DFT results

Calculations on AgCu2SbSe4 (space group I-42m) with SevenNet-l3i5 (machine-learned potential) (remark: without LO-TO splitting) yield a top zone-centre optical mode of 197 cm^-1.
With DFT-PBEsol, we obtain for Ag6AsPO8 (space group R3, #146) (-1.5% (10-10) biaxial strain) an electron effective mass m* of 0.77 m0.
With rev-vdW-DF2, we obtain for InAg2Sn4 (space group C2/m, #12) (cell parameters taken from PdAg2Sn4) a mean density of states in a window of roughly ±0.2 eV centred on E_F of 0.424 states/eV per atom.
With CHGNet 0.3.0 (machine-learned potential), we obtain for silver tantalate (space group C2/m, #12) (at p = 3 GPa) a cell volume per atom of 13.4 Å^3/atom. When AgTaO3 (R3c) at ambient pressure is measured, the volume is 12.10 Å³/atom (diffraction).
With DFT (LDA), we obtain for W3TaS6Se2 (space group P3m1) a mean density of states in a window of roughly ±0.4 eV centred on E_F of 0.192 states/eV per atom.
Calculations on Rb2CaSe2O8 (space group R-3m) (-2.25% biaxial strain in the (0001) plane, other dimensions held) with DFT-HSE06 yield an electron effective mass m* of 0.48 m0.
Calculations on CuNCO (space group Pm, #6) with rev-vdW-DF2 yield an E_form of 0.33 eV per atom.
With GFN1-xTB (tight binding), we obtain for SC16 gallium(III) arsenide (uniaxial ε_[111] = -4.5%, ε_⊥ = 0) an E_strained − E_unstrained of 15.26 meV/atom and an axial stress under uniaxial loading (tensile positive) of -5.105 GPa.
With HSE06+D3, we obtain for C4H6O2 (space group P2_1/c, #14) (at p = 3 GPa) a calculated band gap E_g of 6.67 eV.
Calculations on ZrZn2Sb (space group I-4m2, #119) with DFT-PBEsol yield a mean density of states in a window of roughly ±0.2 eV centred on E_F of 0.361 states/eV per atom, a mean carrier speed at the Fermi energy of 5.346 10⁵ m/s, a shear modulus (VRH average) of 66.40 GPa, a VRH Young's modulus of 164.4 GPa, a C11 of 161.1 GPa and a C12 of 96.50 GPa.
With DFT-HSE06, we obtain for Mg2Zn3S2Se3 (space group Imm2, #44) an electron effective mass m* of 0.18 m0.
Calculations on CsZn4P3 (space group R-3m, #166) with TASK yield a calculated lowest direct bandgap of 1.402 eV.
Calculations on ZrAgSb (space group Pnma, #62) with DFT (LDA) (remark: doubtful: it includes the strain energy of another functional's geometry) yield an E_form of -0.34 eV per atom.
Calculations on Hf3Ti2Se9Te (space group P3m1, #156) (uniaxial strain ∥ [11-20]: -1.5%) with rev-vdW-DF2 (remark: doubtful: the average over energy may be far from the value at the Fermi level itself, and can even change the other way) yield a mean density of states in a window of roughly ±0.4 eV centred on E_F of 0.271 states/eV per atom.
Calculations on β-CuCNS (space group P6_3mc, #186) with DFT-PBEsol yield a median energy of optical transitions of 4.995 eV.
Calculations on TiRu2Ni3Al4 (space group P4mm, #99) with DFT-PBEsol yield a cell volume per atom of 12.6 Å^3/atom.